With MACE-MPA-0+D3(BJ) (machine-learned potential), we obtain for Sc2In2AlGaN6 (Pm) a cell volume per atom of 10.9 Å³ per atom. With MACE-MPA-0 (machine-learned potential), we obtain for CuCoW (P3<sub>1</sub>12, no. 151) a cell volume per atom of 12.8 Å³ per atom. Calculations on Cd3Mg4O7 (Imm2) with SevenNet-0 (machine-learned potential) yield a cell volume per atom of 14.2 Å³ per atom. With PET-OMat-S (machine-learned potential), we obtain for Sc<sub>3</sub>GaO<sub>6</sub> (R3, no. 146) ((0001)-plane biaxial strain: +0.5%) a cell volume per atom of 11.6 Å³ per atom. Calculations on Co<sub>7</sub>Ir (P-6m2, no. 187) ((0001)-plane biaxial strain: +3%) with PET-OMat-S (machine-learned potential) yield a cell volume per atom of 12.0 Å³ per atom. Calculations on zinc arsenide (Zn<sub>3</sub>As<sub>2</sub>) (Ia-3, no. 206) ((001)-plane biaxial strain: +1%) with DFT-PBE yield a cell volume per atom of 21.4 Å³ per atom. When unstrained Zn3As2 (Pn-3m) is measured, the volume is 19.61 Å³/atom (diffraction). Calculations on In3GaTe2Se2 (C2) with PET-MAD-S 1.6 (machine-learned potential) yield a cell volume per atom of 30.5 Å³ per atom. Calculations on ordered Mg<sub>0.5</sub>Cd<sub>0.25</sub>Zn<sub>0.25</sub>O (P3m1, no. 156) ((11-20)-plane biaxial strain: -1%) with PET-OMat-S (machine-learned potential) yield a cell volume per atom of 13.3 Å³ per atom. Calculations on BeCd<sub>3</sub>S<sub>2</sub>Se<sub>2</sub> (P3m1, no. 156) with MACE-MPA-0 (machine-learned potential) yield a cell volume per atom of 24.9 Å³ per atom. With MACE-MPA-0 (machine-learned potential), we obtain for SnSi2O6 (C222) (+2.4% uniaxial strain along [010]) a cell volume per atom of 16.6 Å³ per atom. Calculations on ReMoS<sub>2</sub>Te<sub>2</sub> (Imm2, no. 44) ((010)-plane biaxial strain: +2%) with DFT-r2SCAN yield a cell volume per atom of 22.7 Å³ per atom. Calculations on ordered W<sub>0.5</sub>Mo<sub>0.5</sub>Al<sub>5</sub> (P312, no. 149) (pressure: 12 GPa) with PET-OMat-S (machine-learned potential) yield a cell volume per atom of 14.2 Å³ per atom. With PBE+D3(BJ), we obtain for ReSeTe (P-6m2, no. 187) a cell volume per atom of 21.6 Å³ per atom. Calculations on VCaAsO<sub>6</sub> (Cm, no. 8) with DFT-r2SCAN yield a cell volume per atom of 14.3 Å³ per atom. Calculations on ScBN<sub>2</sub> (P-6m2, no. 187) with r2SCAN+rVV10 yield a cell volume per atom of 14.6 Å³ per atom. Calculations on scandium oxide (Sc<sub>2</sub>O<sub>3</sub>) (C2/m, no. 12) (pressure: 4 GPa) with AM05 yield a cell volume per atom of 11.6 Å³ per atom. When Sc2O3 (Ia-3) at ambient pressure is measured, the volume is 11.92 Å³/atom (diffraction). Calculations on strontium chloride (SrCl<sub>2</sub>) (Pnnm, no. 58) with SevenNet-0 (machine-learned potential) (remark: doubtful) yield a cell volume per atom of 34.4 Å³ per atom. Experiment gives SrCl2 (Fm-3m) a volume of 28.30 Å³/atom (diffraction). Calculations on Al5P2As3 (R3m) (+1% biaxial strain in the (0001) plane) with DFT (LDA) yield a cell volume per atom of 21.7 Å³ per atom. Calculations on Si<sub>2</sub>CGe (P3m1, no. 156) ((11-20)-plane biaxial strain: +1.6%) with DFT-PBE yield a cell volume per atom of 15.8 Å³ per atom. With DFT-PBE, we obtain for NiCu2Zn (P4/mmm) a cell volume per atom of 12.1 Å³ per atom. Experiment gives NiCu2Zn (P4/mmm) a volume of 12.01 Å³/atom (diffraction). Calculations on ordered HgS<sub>0.5</sub>Se<sub>0.25</sub>Te<sub>0.25</sub> (P3m1, no. 156) (ordered P3m1 structure with 30% unlike-atom pairs) with PBE+D3 yield a cell volume per atom of 29.6 Å³ per atom. With r2SCAN+rVV10, we obtain for ordered Ca<sub>0.5</sub>Sr<sub>0.5</sub>TiO<sub>3</sub> (Pmm2, no. 25) a cell volume per atom of 11.7 Å³ per atom. With MACE-MPA-0 (machine-learned potential), we obtain for AlGaNP (Cm, no. 8) ((001)-plane biaxial strain: +1.6%) a cell volume per atom of 15.6 Å³ per atom. With GFN1-xTB (tight binding), we obtain for ordered Ge<sub>0.125</sub>Si<sub>0.875</sub> (Cm, no. 8) (pressure: 1.5 GPa) a cell volume per atom of 21.9 Å³ per atom.